First-principles data

formula; symmetry; case; functional; remark; V/N [Å³/atom]; experimental value
Na4Au2SbAs; Amm2, orthorhombic; +1.5% (100) biaxial strain; PET-OMAD-S (machine-learned potential); -; 24.1; -
ilmenite-type MnCoO3; -; -; PBE; -; 9.6; -
paraelectric LN; -; under uniaxial strain of +3% in the [1-100] direction; SCAN; -; 11.0; unstrained LiNbO3 (R-3c): volume = 10.29 Å³/atom (diffraction)
Nb5MoC3B3; P3m1, trigonal; pressurized to 2.5 GPa; PBE; -; 11.4; -
GeSiCSn; Cm, monoclinic; pressurized to 5 GPa; PET-MAD-S 1.6 (machine-learned potential); -; 17.1; -
GeNbCSn; R3m, rhombohedral; -; LDA; -; 18.6; -
VNbN; P3m1, trigonal; -; MACE-MPA-0 (machine-learned potential); -; 12.1; -
L12 MgAg3; -; -; CHGNet 0.3.0 (machine-learned potential); -; 18.1; volume = 17.34 Å³/atom (diffraction)
GaY5N6; Cm, monoclinic; -; PBE; -; 16.5; -
YbCrMnBi2; P3m1, trigonal; +2% (0001) biaxial strain; PET-OMat-S (machine-learned potential); doubtful: it relaxed to a cell whose proportions differ from the given one's by over 8%; 26.8; -
Pb2SnHfO6; P4/mmm, tetragonal; -; MACE-MPA-0 (machine-learned potential); -; 14.2; -
HfMoN2; P-3m1, trigonal; +0.8% (10-10) biaxial strain; r2SCAN; -; 11.0; -
Cd2Zn3Se4Te; Imm2, orthorhombic; -3% (001) biaxial strain; PET-OMAD-S+D3(BJ) (machine-learned potential); -; 24.3; -
Ge; P43212; -; LDA; -; 20.0; volume = 20.45 Å³/atom (diffraction)
PdCuSn2; Pnnm, orthorhombic; -; WC; -; 19.3; -
Cs2TaNbO6; P4/mmm, tetragonal; -; LDA; -; 13.4; -
Ge9Si; R3m, rhombohedral; -1.2% (0001) biaxial strain; GFN1-xTB (tight binding); -; 23.8; -
Fe5Co2Ni3; P2/m, monoclinic; under uniaxial strain of -1% in the [010] direction; PET-OMat-S (machine-learned potential); -; 11.2; -
In4Sb3Bi; P-4m2, tetragonal; -; PBE+D4; -; 36.3; -
ZrNb3O8; Cm, monoclinic; -; PBE; -; 14.2; -
BeO; P42/mnm; -; PET-OMat-S (machine-learned potential); -; 7.3; volume = 6.97 Å³/atom (diffraction)
Au8O3S; P-42m; -; PET-OMat-S (machine-learned potential); -; 19.6; -
Eu6AgIn; P-6m2, hexagonal; -; r2SCAN; -; 33.2; -
Pd; Fm-3m; -; GFN1-xTB (tight binding); -; 15.8; volume = 14.71 Å³/atom (diffraction)